{"compound": "BeZn2S3 (beryllium zinc sulfide)", "space_group": "P3m1, trigonal", "method": "LDA", "average volume per atom [Å³ per atom]": 17.0}
{"compound": "Ta2CrRuN2 (tantalum chromium ruthenium nitride)", "space_group": "P4mm, tetragonal", "method": "HSE06", "average volume per atom [Å³ per atom]": 11.3}
{"compound": "In2O3 (indium oxide)", "space_group": "R-3, rhombohedral", "measured": "In2O3 (R-3c): volume = 12.61 Å³/atom (diffraction)", "method": "r2SCAN", "average volume per atom [Å³ per atom]": 13.5}
{"compound": "Al2B3P4As", "space_group": "R3m, rhombohedral", "method": "PBEsol", "average volume per atom [Å³ per atom]": 15.3}